Computed values

Within GFN1-xTB (tight binding), Pb$_{6}$SSe$_{5}$ in C2/m, monoclinic (+1% (100) biaxial strain) is found to have a volume per atom of 25.6 Å³/atom.
Within MS-PBEl, Zr$_{5}$MoN$_{6}$ in P$\bar{6}$m2, hexagonal is found to have a volume per atom of 11.7 Å³/atom.
Ga$_{3}$N$_{2}$As in P3m1, trigonal was studied in DFT (r2SCAN), where its volume per atom equals 14.7 Å³/atom.
GeSi$_{2}$ in P$\bar{3}$m1, trigonal (-3% (0001) biaxial strain) was studied in WC, where its volume per atom equals 20.0 Å³/atom.
Experiment gives NaAsSe2 (Pc) a volume of 25.47 Å³/atom (100 K, diffraction). Within mBEEF, NaAsSe$_{2}$ in R$\bar{3}$m, rhombohedral is found to have a volume per atom of 22.8 Å³/atom.
InGa3AlN5 in R3m (+0.8% biaxial strain in the (0001) plane) was studied in PET-OMat-S (machine-learned potential), where its volume per atom equals 12.5 Å³/atom.
MgZrPd2 in P4/mmm was studied in DFT (PBEsol), where its volume per atom equals 16.7 Å³/atom.
Within hybrid DFT (HSE06), AlGaS$_{2}$Se in Cm, monoclinic is found to have a volume per atom of 23.2 Å³/atom.